{"formula": "trigonal ZnSr2O3", "sg": "P-3m1, #164", "xc": "AM05", "theoretical electronic band gap [eV]": 2.50}
{"formula": "orthorhombic Li2RbBrCl2", "sg": "Immm, #71", "case": "under uniaxial strain of -0.8% in the [010] direction", "xc": "r2SCAN+rVV10", "theoretical electronic band gap [eV]": 5.65}
{"formula": "MnCuSn", "sg": "Pnma", "xc": "vdW-DF", "theoretical electronic band gap [eV]": 0.00}
{"formula": "orthorhombic K4Au2PBi", "sg": "Amm2, #38", "case": "under uniaxial strain of -2% in the [100] direction", "xc": "LMBJ", "theoretical electronic band gap [eV]": 1.73}
{"formula": "cubic manganese monogermanide", "sg": "P2_13, #198", "expt.": "band gap = 0 eV (a metal, no gap)", "xc": "HSE12s", "theoretical electronic band gap [eV]": 0.00}
{"formula": "tetragonal IrNb", "sg": "P4/mmm, #123", "expt.": "IrNb (phase not stated): band gap = 0 eV (a metal, no gap)", "xc": "HSE12s", "theoretical electronic band gap [eV]": 0.00}
{"formula": "monoclinic V6PdPtSi4", "sg": "Pm, #6", "case": "under uniaxial strain of -3% in the [010] direction", "xc": "HSE06", "theoretical electronic band gap [eV]": 0.00}
{"formula": "tetragonal CuMnV10Si4", "sg": "I-42m, #121", "case": "pressure: 20 GPa", "xc": "r2SCAN", "theoretical electronic band gap [eV]": 0.00}